Computed values

Calculations on CdCl2 (space group R-3m) (using the r2SCAN-rVV10 relaxed structure) with G0W0 and the Bethe-Salpeter equation, for the lowest exciton, which may be dark or indirect (remark: estimated for the indirect exciton, with the direct one at 5.51 eV) yield a calculated E_g^opt of 5.32 eV. As measured, CdCl2 (R-3m) has a band gap of 6.4 eV (single crystal, near-normal-incidence reflectance).
Calculations on Li2GeO3 (space group Cmc21) with DFT (r2SCAN) (remark: the highest polar mode's) yield a long-wavelength transverse optical (TO) phonon frequency of 810 cm^-1.
With DD-RSH-CAM with spin-orbit coupling, we obtain for defect chalcopyrite Ga2Se4Zn (at the r2SCAN geometry) a calculated E_gap of 2.84 eV. In experiments on Ga2Se4Zn (I-4), the band gap is 2.2 eV (defect chalcopyrite, 298 K, approximate).
Calculations on skutterudite CeOs4P12 with HSE06+D3 (remark: in its own antiferromagnetic order) yield a magnetization M of 0.00 μ_B/atom.
With revPBE, we obtain for stephanite (Ag5S4Sb) (remark: it relaxed far from the starting structure) a volume of 24.6 Å³ per atom. In experiments on Ag5S4Sb (Cmc21), the volume is 20.87 Å³/atom (diffraction).
With HSE06+D3, we obtain for Ge a rigidity modulus μ of the isotropic aggregate of 58.5 GPa, a Young's modulus of a randomly oriented polycrystal of 141 GPa, a ν (polycrystalline) of 0.202, an elastic stiffness constant C11 of 135 GPa, an elastic stiffness constant C12 of 50.5 GPa and an elastic stiffness constant C13 of 50.5 GPa. Measurements on it find a shear modulus of 55 GPa (polycrystal, 298 K), a Young's modulus of 129 GPa, a Poisson's ratio of 0.28, a C11 of 128.53 GPa (single crystal, 293 K, high purity) and a C12 of 48.3 GPa (single crystal, 298 K, adiabatic).
Calculations on B2O10Pb4S (space group P21/c) with DFT (r2SCAN) yield a unit cell dimension a of 6.983 Å, a cell parameter along the b axis of 15.913 Å, a lattice parameter c of 9.572 Å and a β of 109.64 deg.
With DFT (r2SCAN), we obtain for MoPt2-type Pt2V (space group Immm) a formation energy of -0.61 eV per atom. In experiments on it, the formation enthalpy is -111.6 kJ/mol, or -0.3856 eV/atom (direct synthesis calorimetry at 1473 K).
With r2SCAN+D4, we obtain for zinc-blende MnS a unit cell dimension a of 5.515 Å. When it is measured, a = 5.61 Å (zincblende, red form).
With HSEsol, we obtain for BaV2O6·H2O (space group P212121) a calculated E_gap of 4.89 eV.
Calculations on Li3NiCoMnO6 (space group C2) with DFT-PBE yield a calculated lowest direct bandgap of 0.95 eV.
Calculations on spessartine (Al2Mn3O12Si3) with r2SCANh yield an elastic stiffness constant C33 of 317 GPa, an elastic stiffness constant C44 of 95.2 GPa and an elastic stiffness constant C66 of 95.2 GPa. Experiment gives it a C44 of 95.2 GPa (spessartite, garnet, single crystal, 298 K, 95 mol% spessartite).
With vdW-DF2, we obtain for wurtzite AgI an elastic stiffness constant C33 of 32.5 GPa, an elastic stiffness constant C44 of 3.2 GPa and an elastic stiffness constant C66 of 3.6 GPa. In experiments on it, the C33 is 35.4 GPa (wurtzite, 298 K), the C44 is 3.7 GPa (wurtzite, 298 K) and the C66 is 3.99 GPa (wurtzite, 298 K).
Calculations on FeO4Sb2 (space group P42/mbc) with r2SCAN+U (remark: the highest polar mode's) yield a long-wavelength transverse optical (TO) phonon frequency of 695 cm^-1.
With HSEsol, we obtain for B2 BrCs a volume of 38.4 Å³ per atom.
Calculations on KAg2SbS3 (space group P-1) (on the r2SCAN structure) with G0W0@r2SCAN yield a calculated lowest direct bandgap of 2.86 eV.